DFT results

## Nb2S [P4/nmm]
r²SCAN+rVV10 results
incompressibility: 101 GPa

## GaO [#61]
DFT (r2SCAN) results
incompressibility: 82 GPa

## pyrochlore Lu2Ti2O7 [Fd-3m]
r²SCAN+U results
incompressibility: 210 GPa

## SnSe2 [I4/mcm]
r²SCAN+rVV10 results
incompressibility: 54 GPa

## GdZnIn [#194]
DFT (r2SCAN) results
incompressibility: 68 GPa

## Ag6AuSn [Pmm2]
r²SCAN+rVV10 results
incompressibility: 110 GPa

## Lu5C2Cl9 [#2]
DFT (r2SCAN) results
incompressibility: 38 GPa

## MgNb2B6 [#191]
DFT (r2SCAN) results
incompressibility: 226 GPa

## InSbS4 [#10]
r²SCAN+rVV10 results
incompressibility: 35 GPa

## U2Co21B6 [#225]
DFT (r2SCAN) results
incompressibility: 235 GPa

## TlHf5N4 [#166]
DFT (r2SCAN) results
incompressibility: 206 GPa

## Sr24HoIr7O48 [#2]
DFT (r2SCAN) results
incompressibility: 96 GPa

## Cd4Te3Se [#25]
DFT (r2SCAN) results
incompressibility: 43 GPa

## calcio-olivine (Ca2SiO4)
r²SCAN+rVV10 results
incompressibility: 102 GPa
expt.: Ca2SiO4 (P21/c): bulk modulus = 103 GPa (powder)

## Nd4C2O [R-3m]
r²SCAN+D4 results
incompressibility: 64 GPa

## Hg3BeS4 [#31]
r²SCAN+rVV10 results
incompressibility: 69 GPa

## L12 Zr3Al
DFT (r2SCAN) results
incompressibility: 102 GPa

## OsSi15C16 [#8]
DFT (r2SCAN) results
incompressibility: 226 GPa

## ZnGaAsS [#160]
DFT (r2SCAN) results
incompressibility: 72 GPa

## Bi6SbO12 [#148]
DFT (PBEsol) results
incompressibility: 114 GPa

## Ir8SbAs23 [Pm]
DFT (r2SCAN) results
incompressibility: 141 GPa

## ScAl [#63]
DFT (r2SCAN) results
incompressibility: 79 GPa

## EuGaGe [#194]
DFT (r2SCAN) results
incompressibility: 56 GPa

## RbCO2F [P21/m]
DFT (r2SCAN) results
incompressibility: 13 GPa

## La2Ni2Cd [#65]
r²SCAN+rVV10 results
incompressibility: 63 GPa

## Pd4SiSb [Pnma]
DFT (r2SCAN) results
incompressibility: 146 GPa

## Ba4ZrO6 [#167]
DFT (r2SCAN) results
incompressibility: 83 GPa

## Mg5Zr3 [P4/mmm]
DFT (r2SCAN) results
incompressibility: 56 GPa

## AcMnO3 [#221]
r²SCAN+rVV10 results
incompressibility: 192 GPa

## Ba8Nb7VO28 [#8]
DFT (r2SCAN) results
incompressibility: 50 GPa

## CeTi4N6 [Cmcm]
DFT (r2SCAN) results
incompressibility: 243 GPa

## K3AlF6 [#225]
r²SCAN+rVV10 results
incompressibility: 50 GPa